First-principles data

Compound	Space group	Case	Theory	Remark	Calculated smallest direct gap [eV]	expt.
SbAsP$_{2}$	#1	2D form, thickness of 2 layers	HSEsol	doubtful: the step to a band edge, which was taken from another method's bands, may not hold here	0.655	-
MgZn$_{3}$O$_{4}$	#8	(010)-oriented surface, 6.5 Å thick film	PBE+D3	-	1.850	Mg0.25Zn0.75O (alloy, wurtzite, P63mc): band gap = 3.8 eV (film, 300 K, optical absorption)
Ga2AlP2As	P3m1	-	r2SCAN+D3(BJ)-ATM	-	1.806	-
CdHgTe$_{2}$	#156	(11$\bar{2}$0)-oriented surface, 4.5 Å thick film	optB88-vdW	-	2.198	-
Al$_{3}$Sb$_{2}$As	#156	(11$\bar{2}$0)-oriented surface, 8.6 Å thick film	HSE06@PBE	-	1.757	-
ScNbC2	R-3m	(10-10) surface, 3.7 Å film	PBEsol	doubtful: the gap is so narrow that the bands may be crossed or inverted	0.169	-
hafnium(IV) silicate	#141	-	LDA	-	5.732	-
PbSnSeTe	R3m	(11-20) surface, 4.4 Å film	PBEsol	-	1.142	-